First-principles data

When Tl3PS4 (Pnma) is measured, a = 8.733, b = 10.849, c = 8.959 Å (diffraction, on the paper's own axes). With GGA-PBE, we obtain for Tl3PS4 in Pnma a lattice constant a of 9.151 Å, a lattice constant b of 11.135 Å and a lattice constant c of 9.251 Å.
Measurements on YbB6 (Pm-3m) find a = 4.14 Å (cubic). Calculations on YbB6 in Pm-3m with revPBE yield a lattice constant a of 4.149 Å.
Experimentally, La4Ni3O10 (Cmce) has a = 5.413, b = 27.96, c = 5.462 Å (diffraction, on the paper's own axes). Calculations on La4Ni3O10 in #64 with r2SCAN+U yield a lattice constant a of 5.423 Å, a lattice constant b of 27.914 Å and a lattice constant c of 5.519 Å.
In the lab, HgIn2Te4 (I-42m) shows a = 6.186, c = 12.37 Å (defect stannite). With rVV10, we obtain for defect stannite HgIn2Te4 a lattice constant a of 6.321 Å and a lattice constant c of 12.831 Å.
Experimentally, TlCuSe2 (I-42d) has a = 5.83, c = 11.6 Å (chalcopyrite, 298 K). With AM05, we obtain for TlCuSe2 in I-42d a lattice constant a of 5.866 Å and a lattice constant c of 11.808 Å.
In the lab, UB4 (P4/mbm) shows a = 7.08, c = 3.978 Å (diffraction). Calculations on UB4 in #127 with vdW-DF-cx yield a lattice constant a of 7.007 Å and a lattice constant c of 3.934 Å.
Calculations on Na2In2GeSe6 in Cc with optB88-vdW yield a lattice constant a of 12.849 Å, a lattice constant b of 8.141 Å, a lattice constant c of 12.974 Å and a cell angle β of 109.09 degrees.
Calculations on Na2CdGe2Se6 in #9 with RPBE (remark: it relaxed far from the starting structure) yield a lattice constant a of 8.686 Å, a lattice constant b of 13.421 Å, a lattice constant c of 12.885 Å and a cell angle β of 100.89 degrees.
Experimentally, KHF2 (I4/mcm) has a = 5.67, c = 6.81 Å (tetragonal). With AM05, we obtain for tetragonal KHF2 a lattice constant a of 5.710 Å and a lattice constant c of 6.883 Å.
Experiment gives PdS (P42/m) a = 6.43, c = 6.63 Å (tetragonal). Calculations on vysotskite (PdS) with optB88-vdW yield a lattice constant a of 6.519 Å and a lattice constant c of 6.682 Å.
When Zr5Si3 (P63/mcm) is measured, a = 7.87, c = 5.547 Å (Mn5Si3 type). Calculations on D88 Zr5Si3 with GGA-PBE yield a lattice constant a of 8.000 Å and a lattice constant c of 5.577 Å.
In experiments on YPO4 (I41/amd), a = 6.885, c = 5.982 Å. With PBE0, we obtain for xenotime YPO4 a lattice constant a of 6.910 Å and a lattice constant c of 6.008 Å.
In experiments on BaHgS2 (Pmc21), a = 4.217, b = 14.409, c = 7.335 Å (296 K, diffraction, on the paper's own axes). With r2SCAN+D3, we obtain for BaHgS2 in #26 a lattice constant a of 4.218 Å, a lattice constant b of 14.378 Å and a lattice constant c of 7.344 Å.
Measurements on Pd2ZrAl (Fm-3m) find a = 6.394 Å (polycrystal, powder X-ray diffraction). Calculations on Heusler Pd2ZrAl with LAK yield a lattice constant a of 6.517 Å.
In the lab, CsCl (Pm-3m) shows a = 4.12 Å (cubic CsCl type, quoted experimental value). With SCAN, we obtain for B2 CsCl a lattice constant a of 4.118 Å.
As measured, Mn5Si3 (P63/mcm) has a = 6.91, c = 4.81 Å (D8_8). With HSEsol, we obtain for D8₈ Mn5Si3 a lattice constant a of 7.009 Å and a lattice constant c of 4.858 Å.
Experimentally, SeO2 (P42/mbc) has a = 8.37, c = 5.06 Å (selenolite). With vdW-DF3-opt2, we obtain for SeO2 in #135 a lattice constant a of 8.274 Å and a lattice constant c of 5.110 Å.
In the lab, Li2BeF4 (R-3) shows a = 13.281, c = 8.888 Å (X-ray diffraction). Calculations on Li2BeF4 in R-3 with rev-vdW-DF2 yield a lattice constant a of 13.389 Å and a lattice constant c of 8.964 Å.
With B3LYP, we obtain for Ag7PbP3S12 in #14 (remark: it relaxed far from the starting structure) a lattice constant a of 11.175 Å, a lattice constant b of 10.472 Å, a lattice constant c of 22.582 Å and a cell angle β of 119.89 degrees.
In experiments on MgAg (Pm-3m), a = 3.287 Å (CsCl type (B2)). With BLYP, we obtain for CsCl-type MgAg a lattice constant a of 3.379 Å.
In experiments on SrS (Fm-3m), a = 6.02 Å (cubic). Calculations on rock-salt SrS in #225 with B3LYP yield a lattice constant a of 6.106 Å.
When Ba2Cu3O4Cl2 (I4/mmm) is measured, a = 5.517, c = 13.808 Å (diffraction). Calculations on Ba2Cu3O4Cl2 in #139 with vdW-DF-cx yield a lattice constant a of 5.510 Å and a lattice constant c of 13.713 Å.
Measurements on Mn2Mo3O8 (P63mc) find a = 5.798, c = 10.271 Å (single crystal, 300 K, single-crystal X-ray diffraction). With r²SCAN, we obtain for iseite (Mn2Mo3O8) a lattice constant a of 5.783 Å and a lattice constant c of 10.233 Å.
Measurements on HoMnO3 (P63cm) find a = 6.134, c = 11.406 Å (hexagonal, polycrystal, 298 K, X-ray diffraction). Calculations on hexagonal HoMnO3 in #185 with PBE0 yield a lattice constant a of 6.097 Å and a lattice constant c of 11.366 Å.